First-principles data

Calculations on tetragonal Cs<sub>2</sub>MnSe<sub>4</sub> (I-42d, no. 122) with r²SCAN yield an E<sub>f</sub> of -0.96 eV atom⁻¹.
Calculations on rhombohedral NaInTe<sub>2</sub> (R-3m, no. 166) with r2SCAN+rVV10 yield an E<sub>f</sub> of -0.70 eV atom⁻¹.
Calculations on monoclinic CaBiO<sub>2</sub>Cl(10-1) surface (P2<sub>1</sub>/m, no. 11) with r2SCAN+rVV10 yield a surface energy σ of 0.53 J m-2.
Calculations on tetragonal LuOF (P4/nmm, no. 129) with vdW-DF-cx yield a density ρ of 8.93 g cm⁻³ and an E<sub>compound</sub> − E<sub>competing</sub> phases of 97 meV per atom.
With r2SCAN linear response, Monte Carlo, we obtain for orthorhombic HfMnCo<sub>2</sub>H (Immm, no. 71) (transition: Curie) a Curie temperature from linear response of 1149 K.
With HSE, we obtain for tetragonal BaPdSe<sub>2</sub>S<sub>4</sub> (P4<sub>2</sub>/m, no. 84) a calculated direct band gap of 1.54 eV.
With vdW-DF3-opt2, we obtain for HoAu4Zn2 (I4/mmm) (remark: 4f moments left out) a net magnetization of 0.00 μB per atom.
Calculations on tetragonal ThUC<sub>2</sub> (I4<sub>1</sub>/amd, no. 141) with r²SCAN yield a shear modulus μ of 67 GPa and a Young modulus of 174 GPa.
With HSE, we obtain for tetragonal LiGaSnSe<sub>4</sub> (I-4, no. 82) a calculated band gap of 2.63 eV.
With r²SCAN, we obtain for Zn2Si2BN5 (C2) a V/N of 9.2 A^3/atom.
Experimentally, MoN (δ, hexagonal) has a bulk modulus of 345 GPa. With r²SCAN, we obtain for hexagonal MoN (P-6m2, no. 187) (ISPIN = 1) a K<sub>0</sub> of 369 GPa.
With r²SCAN, we obtain for tetragonal Rb<sub>2</sub>IrO<sub>4</sub> (I4/mmm, no. 139) a shear modulus μ of 34 GPa and a Young modulus of 87 GPa.
In experiments on BaAg2GeSe4 (I222), the band gap is 1.57 eV (orthorhombic). With HSE, we obtain for orthorhombic BaAg<sub>2</sub>GeSe<sub>4</sub> (I222, no. 23) a calculated band gap of 0.92 eV.
With DD-r2SCANH with spin-orbit coupling, we obtain for PbFCl-type PbIF a calculated band gap of 3.06 eV.
Calculations on cubic ZrW<sub>14</sub>Al (Pm-3m, no. 221) (ISPIN = 1) with GGA-PBE yield an E<sub>f</sub> of 0.09 eV atom⁻¹.
With r2SCAN+U, we obtain for monoclinic CoMn<sub>3</sub>O<sub>4</sub> (Pm, no. 6) a density ρ of 4.61 g cm⁻³ and an E<sub>compound</sub> − E<sub>competing</sub> phases of 26 meV per atom.
With HSE, we obtain for rhombohedral AgNiF<sub>3</sub> (R-3, no. 148) a calculated band gap of 3.60 eV.
With GGA-PBE, we obtain for NaCaP (P-62m) a V/N of 22.9 A^3/atom.
With GGA-PBE, we obtain for orthorhombic Ti<sub>2</sub>NiSi<sub>6</sub> (C222, no. 21) (ISPIN = 1) an E<sub>f</sub> of -0.35 eV atom⁻¹.
In experiments on SrIn2P2 (P63/mmc), the volume is 25.86 Å³/atom (90 K, diffraction). Calculations on rhombohedral SrIn<sub>2</sub>P<sub>2</sub> (R-3m, no. 166) with r²SCAN yield a V/N of 26.4 A^3/atom.
With the learned potential PET-MAD, at its own relaxed structure and not DFT's, we obtain for CsCu4Se4 (Pm) a volume after relaxation with a machine-learning potential only of 25.73 A^3/atom, a formation energy (MLIP relaxation, no DFT) of -0.435 eV atom⁻¹ and an energy above the convex hull after relaxation with a machine-learned potential alone of 34 meV per atom.
Calculations on triclinic Cr<sub>3</sub>F<sub>7</sub> (P-1, no. 2) with r2SCAN+U yield a density ρ of 3.73 g cm⁻³.
In the lab, AgNbO3 (Pbcm) shows a volume of 12.15 Å³/atom (292 K, diffraction). With r²SCAN, we obtain for cubic AgNbO<sub>3</sub> (Im-3, no. 204) a V/N of 12.1 A^3/atom.
With r²SCAN, we obtain for Ca2CrRuO6 (P21/c) a calculated band gap of 0.00 eV.